First-principles data

LiZnP [F-43m], start: r²SCAN | GW (G0W0@r2SCAN) | calculated energy gap 2.10 eV [experiment: band gap 2.04 eV (optical measurement at room temperature)]
YIn(PO4)2 [I-4m2, no. 119] | HSE06 hybrid DFT | calculated energy gap 5.32 eV
Cs2P3 [Fmmm, no. 69] | G0W0 with spin-orbit coupling | calculated energy gap 2.05 eV
ZnBe3Te4 [P-43m] | DD-r2SCANH with spin-orbit coupling | calculated energy gap 2.68 eV
HfCd7Sn8Sb8As8 [P1] | HSE06 hybrid DFT | calculated energy gap 0.00 eV
InSiTe3 [P-31m, no. 162] | HSE06+D3 | calculated energy gap 0.79 eV
titanium(III) oxyfluoride (TiOF) [P21/c, no. 14] | r2SCAN meta-GGA | calculated energy gap 0.00 eV
CaF2-type PtGa2 | r2SCAN+rVV10 | calculated energy gap 0.00 eV [experiment: band gap 0 eV (CaF2 type, a metal, no gap)]
(NH4)2C4O6N8·2H2O [P-1] | r2SCAN+rVV10 | calculated energy gap 1.80 eV
TiSnO4 [Cmmm] | an optimally tuned hybrid with spin-orbit coupling | calculated energy gap 3.85 eV
tribarium silicate (Ba3SiO5) [I4/mcm, no. 140] | DD-r2SCANH with spin-orbit coupling | calculated energy gap 6.24 eV
Au2BiSb3 [R-3, no. 148] | HSE06 hybrid DFT | calculated energy gap 0.00 eV